Simulation summary

| formula | symmetry | system | observed | functional | cell volume per atom [Å^3/atom] |
|---|---|---|---|---|---|
| InAlSe3 | R-3c | at 4 GPa | - | DFT-PBE | 22.1 |
| Bi2SnTe4 | I-4m2, no. 119 | - | - | GFN1-xTB (tight binding) | 30.3 |
| 2H-SiC | P63mc | +1% biaxial strain in the (0001) plane | unstrained SiC (P63mc): volume 10.34 Å³/atom (diffraction) | DFT-PBE | 10.7 |
| AsLi5O | F-43m, no. 216 | - | - | DFT-PBE | 15.6 |
| monoclinic GaInO3 | C2/m, no. 12 | - | GaInO3 (P63/mmc): volume 11.42 Å³/atom (diffraction) | MACE-MPA-0 (machine-learned potential) | 12.0 |
| Cu2F5Fe | C2/c, no. 15 | - | - | PBE+U | 12.7 |
| HgZnGaSb2 | P2/m | at 4 GPa | - | PBE+D3(BJ) | 23.5 |
| tungsten mononitride (WN) | I4/mmm, no. 139 | +2.4% equibiaxial strain in (001) | unstrained WN (P-6m2): volume 10.23 Å³/atom (diffraction) | PET-OMAD-S (machine-learned potential) | 11.7 |
| monoclinic elemental selenium | P2_1/c, no. 14 | -0.5% equibiaxial strain in (001) | unstrained Se (P21/c): volume 30.28 Å³/atom (diffraction) | r2SCAN+D3(BJ) | 30.3 |
| BeTe4Zn3 | Pm, no. 6 | - | - | MACE-MPA-0 (machine-learned potential) | 28.0 |
| NbW3 | P2/m, no. 10 | - | - | DFT-PBE | 16.5 |
| 3R-moly disulfide | - | - | volume 17.61 Å³/atom (diffraction) | SevenNet-l3i5+D3(BJ) (machine-learned potential) | 17.3 |
| nickelous oxide (NiO) | R-3m, no. 166 | - | NiO (Fm-3m): volume 9.11 Å³/atom (diffraction) | PET-OMat-S (machine-learned potential) | 9.4 |
| HfN2W | P-6m2, no. 187 | -2.4% equibiaxial strain in (0001) | - | DFT-r2SCAN | 10.4 |
| B2 AgSc | Pm-3m, no. 221 | - | volume 19.86 Å³/atom (diffraction) | DFT-PBEsol | 19.4 |
| Ba2O5SrV | I4/mcm, no. 140 | - | - | PBE+U | 17.3 |
| Ge2SrZn2 | I4/mmm, no. 139 | -2% equibiaxial strain in (001) | - | SevenNet-0 (machine-learned potential) | 20.8 |
| ordered W0.5Mo0.5S2 | P-6m2, no. 187 | +2% equibiaxial strain in (0001) | - | PET-OMat-S+D3(BJ) (machine-learned potential) | 18.1 |
| F6IrLi | R-3, no. 148 | - | volume 12.60 Å³/atom (diffraction) | MACE-MPA-0 (machine-learned potential) | 14.4 |
| Ir2NiPtSi4 | Pm, no. 6 | -1.2% uniaxial deformation along [100] | - | LAK | 14.1 |
| Y2TaNbO8 | C2 | - | - | PW91 | 12.5 |
| ordered SrTi0.5Hf0.5O3 | Amm2, no. 38 | +2% equibiaxial strain in (001) | - | PET-OMAD-S+D3(BJ) (machine-learned potential) | 13.0 |
| ordered Cd0.5Zn0.5Te | R3m, no. 160 | - | - | bond-order (force field) | 30.7 |
| Mo2Nb2W | C2/m, no. 12 | -1.2% uniaxial deformation along [010] | - | PET-MAD-S 1.6 (machine-learned potential) | 16.6 |